Computed values

- α-tellurium dioxide, under biaxial strain of +2% in the (001) plane: HSE06 average volume per atom 15.7 Å^3/atom [measured: unstrained TeO2 (P41212): volume = 14.70 Å³/atom (diffraction)]
- MgCdCu$_2$O$_4$ in Cmmm, No. 65: r2SCAN average volume per atom 10.2 Å^3/atom
- TiMnFePt in Pmmm, No. 47, -1.2% axial strain in the [001] direction: r2SCAN (remark: doubtful) average volume per atom 14.1 Å^3/atom
- body-centered cubic tantalum: spline MEAM (force field) average volume per atom 18.4 Å^3/atom [measured: volume = 18.01 Å³/atom (diffraction)]
- MgAg$_2$MnO$_4$ in P2/m, No. 10, under biaxial strain of -0.75% in the (001) plane: N12 average volume per atom 11.4 Å^3/atom
- Pt7Ag4 in C2/m: SevenNet-l3i5 (machine-learned potential) average volume per atom 16.4 Å^3/atom
- RuPt$_3$ in P4/nmm, No. 129, under 10 GPa pressure: PBEsol average volume per atom 14.1 Å^3/atom
- PdNb2Te6 in C2/m, -4.5% uniaxial strain along [010]: rVV10 average volume per atom 27.5 Å^3/atom